Calculated properties

According to r²SCANh, Nb2CAs MAX phase (P63/mmc) has a Debye characteristic temperature of 574 K. Experimentally, it has a Debye temperature of 520 K (211 MAX phase, calorimetric).
At the r²SCANh level, V2C (Pbcn) shows a Debye characteristic temperature of 720 K. In the lab, V2C (phase not stated) shows a Debye temperature of 490 K (calorimetric, low-temperature specific heat).
At the PBE0 level, SmPd₂Al₃ (P6/mmm) shows a Debye characteristic temperature of 400 K.
According to B3LYP, manganese(II) orthosilicate olivine has a Debye characteristic temperature of 500 K. Experimentally, it has a Debye temperature of 535.2 K (olivine, single crystal, 298 K, from elastic constants, Hill average of single-crystal constants, resonance).
At the B3LYP level, MnGa4 (Im-3m) shows a Debye characteristic temperature of 342 K. In the lab, it shows a Debye temperature of 389 K (cubic PtHg4 type, calorimetric, relaxation calorimetry).
At the B3LYP level, yttrium hexaboride (Pm3̄m) shows a Debye characteristic temperature of 712 K. As measured, it has a Debye temperature of 570 K (diffraction, x-ray).